According to DFT (PBEsol), the neutral oxygen vacancy (3-fold site) in wolframite-type ZnWO4 (24-atom cell, from the pure elements) has a ΔEf of 4.86 eV.
At the DFT-LDA level, oxygen incorporated on the nitrogen sublattice (next to 4 Sc) in InSc2N3 (#156) (8.33% O) (remark: doubtful: the moment doesn't fit the electron count, so bands are partly filled on this k-mesh) shows a net spin magnetisation per cell of 0.554 μ_B and a maximum local spin moment of 0.062 μ_B.
According to DFT (PBE), tin incorporated on the antimony sublattice in Ga2PSb (#115) (25% Sn) has an a-axis lattice constant of 4.078 Å, a cell parameter along the c axis of 6.045 Å, an average distance from the dopant site to its 4 nearest neighbors of 2.620 Å and a ΔV/V (per-atom volumes) of -0.148 %.
According to DFT (PBEsol), lead incorporated on the indium sublattice in InAl3O6 (#146) (1 in 4) has a net spin magnetisation per cell of 0.924 μ_B and a maximum local spin moment of 0.239 μ_B.
According to PBE+D3, Ga5P4As (Cm) has a hole effective mass (harmonic mean over directions) of 0.195 m₀.
At the r2SCAN+D3(BJ) level, MoW3S8 (#160) shows a calculated bandgap energy of 1.10 eV. In experiments on Mo0.25W0.75S2 (R3m), the band gap is 2.27 eV (nanostructure, 1 layer, 295 K, scanning tunnelling spectroscopy).
At the DFT (r2SCAN) level, the (1 1 0) rock-salt ZnO surface (#225) (9.1 Å film) shows a CBM depth below vacuum of 4.80 eV. As measured, ZnO (P63mc) has an electron affinity of 4.3 eV (n-type).
At the PBE+D3(BJ) level, the (11-20) Ga3Al2As3Sb2 surface (#160) (4.1 Å film) shows a calculated lowest direct band-gap energy E_dir of 1.703 eV.
At the hybrid DFT (HSE06) level, a neutral titanium-on-lead antisite (site 2 of 2) in Pb2SnTiO6 (#160) (30-atom cell) shows a calculated maximum gap around the Fermi energy of 2.000 eV and a calculated energy of the lowest unoccupied state relative to the highest occupied state of 1.329 eV.
According to DFT-LDA, the (110) surface of TiCu (P4/mmm) (9.3 Å film) has a work function Φ of 4.12 eV.
At the DFT-LDA level, chlorine incorporated on the selenium sublattice in umangite (Cu3Se2) (12.5% Cl) shows a DOS within ~0.4 eV of EF of 0.493 states/eV per atom.
According to DFT-LDA, Se substituting for As (site 3 of 4) in Ga3PAs2 (P3m1) (8.33% Se) has an a-axis lattice constant of 3.945 Å, a cell parameter along the c axis of 19.13 Å, an average distance from the dopant site to its 4 nearest neighbors of 2.515 Å and a ΔV/V (per-atom volumes) of 1.156 %.
At the DFT (PBEsol) level, the (001) surface of HfTiSi4 (P2/c) (6.0 Å film) shows a calculated bandgap energy of 0.00 eV.
According to PET-OMat-S (machine-learned potential), the (11-20) CdZnSeTe surface (#156) (4.3 Å film) has a surface energy σ of 0.10 J m⁻².
At the DFT (PBEsol) level, Cd3Zn3S2Te4 (#156) shows an a-axis lattice constant of 4.267 Å and a cell parameter along the c axis of 21.22 Å.
At the DFT (PBE) level, In2Te2S (Cm) shows a mean nearest-neighbour (NN) distance of tellurium for a coordination number of 2 of 2.808 Å and a mean nearest-neighbour (NN) distance of sulfur for a coordination number of 2 of 2.579 Å.
According to DFT-LDA, the (010) surface of In2Ga2AlAs5 (Cm) (6.1 Å film) has a calculated bandgap energy of 0.21 eV.
At the LDA (VWN) level, Ta (#229) shows a DOS within ~0.2 eV of EF of 1.387 states/eV per atom and an average Fermi velocity of 5.885 10⁵ m/s.
At the LAK level, the (10-10) wurtzite ZnSe surface (13.8 Å film) shows a CBM depth below vacuum of 3.46 eV. In the lab, ZnSe (F-43m) shows an electron affinity of 4.09 eV (300 K).
At the hybrid DFT (HSE06) level, platinum incorporated on the hafnium sublattice in a sheet of HfSe2 (1 in 12) shows a calculated maximum gap around the Fermi energy of 1.159 eV and a calculated energy of the lowest unoccupied state relative to the highest occupied state of 1.159 eV.
At the SevenNet-l3i5 (machine-learned potential) level, NbCo2Ni (#123) shows a K0 of 232 GPa.
At the DFT (PBE) level, the (100) surface of Pd2Co3NiO6 (C2/m) (14.2 Å film) shows a work function Φ of 5.01 eV.
According to DFT (PBEsol), a (001)-oriented slab of MgCuAl2 (about 14 Å thick, with Cd for the outermost Al) has a mean nearest-neighbour distance of 2.558 Å, a separation of the outermost nuclei along the surface normal of 13.76 Å and a nearest-neighbour distance from a substitution site to the rest of the slab of 2.659 Å.
At the SevenNet-0 (machine-learned potential) level, Sc2InAlGaN5 (Imm2) shows an average volume per atom of 10.9 Å^3/atom.